With r2SCAN meta-GGA, we obtain for KSbO3 (Fd-3m) a V/N of 14.4 Å³ per atom. As measured, KSbO3 (R-3) has a volume of 15.11 Å³/atom (diffraction).

With r²SCAN+U, we obtain for tavorite lithium iron hydroxyphosphate a V/N of 9.7 Å³ per atom. Measurements on it find a volume of 9.72 Å³/atom (diffraction).

With r2SCAN meta-GGA, we obtain for C₄Ta₃W (I4/mmm) a V/N of 10.9 Å³ per atom.

With r2SCAN meta-GGA, we obtain for Lu2Pd2Pb (P4/mbm) a V/N of 21.4 Å³ per atom. As measured, it has a volume of 21.07 Å³/atom (diffraction).

With HSE06 hybrid DFT, we obtain for NaLiTiO3 (C2) a V/N of 9.9 Å³ per atom.

Calculations on C14 VBe2 (P63/mmc) with r2SCAN meta-GGA yield a V/N of 9.7 Å³ per atom.

With GGA-PBE, we obtain for B2 DyMg a V/N of 27.1 Å³ per atom. When it is measured, the volume is 27.13 Å³/atom (diffraction).

Calculations on KMgSb (P4/nmm) with GGA-PBE yield a V/N of 32.5 Å³ per atom. Measurements on it find a volume of 31.65 Å³/atom (diffraction).

With r2SCAN meta-GGA, we obtain for Fe₃Ni₆O₁₆Si₃ (Pmm2) a V/N of 9.7 Å³ per atom.

Calculations on CuCoF6 (P21/c) with r²SCAN+U yield a V/N of 11.8 Å³ per atom.

With r²SCAN+U, we obtain for LiSbO₃ (lithium antimonate) (C2/m) a V/N of 11.6 Å³ per atom. In experiments on LiSbO3 (Pnna), the volume is 10.78 Å³/atom (diffraction).

With r2SCAN meta-GGA, we obtain for KAu4Sn (Cmmm) (no spin) a V/N of 22.7 Å³ per atom.

Calculations on AuC₃FeN₃ (Cm) with r2SCAN meta-GGA yield a V/N of 19.7 Å³ per atom.

With r²SCAN+rVV10, we obtain for PbIF (lead fluoroiodide) (P4/nmm) a V/N of 26.3 Å³ per atom. Experimentally, it has a volume of 26.33 Å³/atom (293 K, diffraction).

Calculations on KNbS₃ (Cmcm) with r²SCAN+rVV10 yield a V/N of 26.1 Å³ per atom.

With r²SCAN+U, we obtain for Co3(C2O4)(SeO3)2 (C2/m) a V/N of 12.3 Å³ per atom.

With r²SCAN+rVV10, we obtain for MgCrV2O6 (R3) a V/N of 9.7 Å³ per atom.

Calculations on Ac2PdTe4 (P4/mmm) with r²SCAN+rVV10 yield a V/N of 35.3 Å³ per atom.

With r2SCAN meta-GGA, we obtain for Mn₂P (dimanganese phosphide) (Cmcm) a V/N of 12.8 Å³ per atom. Experimentally, Mn2P (P-62m) has a volume of 12.26 Å³/atom (diffraction).

With r2SCAN meta-GGA, we obtain for CuGa₂Li (Fm-3m) a V/N of 13.7 Å³ per atom.

Calculations on Cl₅H₃NSb (P1) with optB86b-vdW yield a V/N of 21.1 Å³ per atom.

Calculations on Fe₂O₈ScSr₃ (P4/mmm) with r2SCAN meta-GGA yield a V/N of 13.1 Å³ per atom.

Calculations on NiSbSe (P2₁3) with r2SCAN meta-GGA yield a V/N of 18.9 Å³ per atom. In the lab, it shows a volume of 18.79 Å³/atom (diffraction).

With r²SCAN+rVV10, we obtain for CsNbO₃ (caesium niobate) (P4mm) a V/N of 17.7 Å³ per atom. As measured, CsNbO3 (P21/c) has a volume of 18.67 Å³/atom (diffraction).

With r²SCAN+U, we obtain for MnSbO3F (Cc) a V/N of 12.1 Å³ per atom.

Calculations on Cl₂Hg₂P (C2/m) with r²SCAN+rVV10 yield a V/N of 23.6 Å³ per atom.

Calculations on Cl₄CuFe (P-42c) with r²SCAN+U yield a V/N of 24.9 Å³ per atom.

With GGA-PBE, we obtain for CrHfO₆Ta (P312) a V/N of 11.5 Å³ per atom.

Calculations on As₂Br₉K₃ (P-3m1) with r²SCAN+rVV10 yield a V/N of 31.5 Å³ per atom.

Calculations on IF₃ (iodine trifluoride) (Pnma) with r²SCAN+D4 yield a V/N of 17.8 Å³ per atom.

With r2SCAN meta-GGA, we obtain for KSiB2 (I4/mmm) a V/N of 18.2 Å³ per atom.

Calculations on ThNiCu (P6/mmm) with r2SCAN meta-GGA yield a V/N of 18.8 Å³ per atom.